{"compound": "Zr2FePd", "space_group": "P4/mmm", "method": "HSEsol", "net moment [μB per atom]": 0.4}
{"compound": "TaVIr2O8 (tantalum vanadium iridium oxide)", "space_group": "Immm", "method": "r²SCAN", "net moment [μB per atom]": 0.0}
{"compound": "L21 AlMnRh2", "method": "DFT-LDA", "net moment [μB per atom]": 1.0}
{"compound": "FeGa2Se4 (iron gallium selenide)", "space_group": "P-42m", "method": "optB88-vdW", "remark": "not the ground state", "net moment [μB per atom]": 0.6}
{"compound": "MnGa intermetallic", "space_group": "P213", "system": "pressure: 10 GPa", "method": "SOGGA", "net moment [μB per atom]": 0.8}
{"compound": "LaCoNiAs2", "space_group": "F222", "method": "r²SCAN", "remark": "doubtful: it relaxed to a cell whose proportions differ from the given one's by over 8%", "net moment [μB per atom]": 0.4}
{"compound": "L12 Fe3Pt", "method": "mBEEF", "net moment [μB per atom]": 2.3, "measured": "saturation moment per atom = 2.15 μB"}
{"compound": "MoS2Se2V", "space_group": "P3m1", "system": "pressure: 3 GPa", "method": "rVV10", "net moment [μB per atom]": 0.1}
{"compound": "Co2Si", "space_group": "Fm-3m", "system": "on the lattice of Ir2Si", "method": "PBEsol+SOC", "net moment [μB per atom]": 0.4}
{"compound": "Ni2AuZn intermetallic", "space_group": "C2/m", "method": "LDA+SOC", "net moment [μB per atom]": 0.1}
{"compound": "NiPtCl6 (nickel platinum chloride)", "space_group": "R-3", "method": "r²SCAN", "net moment [μB per atom]": 0.2}
{"compound": "Ba2CrNbO2S4", "space_group": "I4/mmm", "method": "GGA-PBEsol", "remark": "not the ground state", "net moment [μB per atom]": 0.3}
{"compound": "theta-manganese mononitride", "space_group": "I4/mmm", "system": "+1.5% [110] uniaxial strain", "method": "GGA-PBEsol", "net moment [μB per atom]": 0.0}
{"compound": "NaMoCl6 (sodium molybdenum chloride)", "space_group": "R-3", "method": "v2-sregTM", "net moment [μB per atom]": 0.1}
{"compound": "CrCu3SeTe3", "space_group": "R3m", "method": "GGA-PBEsol", "net moment [μB per atom]": 0.1}
{"compound": "Cr2IrAu5 intermetallic", "space_group": "I4/mmm", "method": "r²SCAN", "net moment [μB per atom]": 1.0}
{"compound": "Co2PSiY", "space_group": "I4mm", "method": "HISS", "net moment [μB per atom]": 0.3}
{"compound": "Fe3Co4Ga intermetallic", "space_group": "P4/mmm", "method": "WC", "net moment [μB per atom]": 1.8}
{"compound": "Fe3AlNi2 intermetallic", "space_group": "P3m1", "method": "GGA-PBEsol", "remark": "doubtful", "net moment [μB per atom]": 0.2}
{"compound": "Ti3HfCu2 intermetallic", "space_group": "P4/mmm", "method": "GGA-PBEsol", "net moment [μB per atom]": 0.2}
{"compound": "PdNi2Tl", "space_group": "P4/mmm", "method": "GGA-PBEsol", "net moment [μB per atom]": 0.2}
{"compound": "SrMn2Sb2 (strontium manganese antimonide)", "space_group": "P-3m1", "system": "(0001)-plane biaxial strain: +2%, cell clamped out of plane", "method": "HISS", "remark": "not the ground state; doubtful: it relaxed to a cell whose proportions differ from the given one's by over 8%", "net moment [μB per atom]": 2.0}
{"compound": "D019 Co3W", "space_group": "P63/mmc", "system": "under biaxial strain of -3% in the (0001) plane", "method": "r²SCAN+rVV10", "net moment [μB per atom]": 0.4}
{"compound": "EuZnSi", "space_group": "P63/mmc", "method": "r²SCAN", "net moment [μB per atom]": 2.3}
{"compound": "antiperovskite CCo3Mg", "space_group": "Pm-3m", "method": "r²SCAN+SOC", "net moment [μB per atom]": 0.3}
{"compound": "Co2Si4VWZr2", "space_group": "C222", "method": "mBEEF", "net moment [μB per atom]": 0.5}
{"compound": "Li4IrO4", "space_group": "C2/m", "method": "r²SCAN", "remark": "not the ground state", "net moment [μB per atom]": 0.3}
{"compound": "Cs2KCuF6 (cesium potassium copper fluoride)", "space_group": "Fm-3m", "system": "under biaxial strain of -2.4% in the (111) plane", "method": "r²SCAN", "net moment [μB per atom]": 0.2}
{"compound": "CoPt3O6 (cobalt platinum oxide)", "space_group": "Cmmm", "system": "pressure: 8 GPa", "method": "LDA+U", "remark": "not the ground state", "net moment [μB per atom]": 0.3}
{"compound": "Ca5VO6 (calcium vanadium oxide)", "space_group": "C2/m", "method": "r²SCANh", "remark": "not the ground state", "net moment [μB per atom]": 0.2}
{"compound": "Li2MnSnSe4 (lithium manganese tin selenide)", "space_group": "I-4", "system": "(001)-plane biaxial strain: +3%, cell clamped out of plane", "method": "r²SCAN", "net moment [μB per atom]": 0.0}
{"compound": "FrOsF6 (francium osmium fluoride)", "space_group": "R-3", "method": "HISS", "net moment [μB per atom]": 0.4}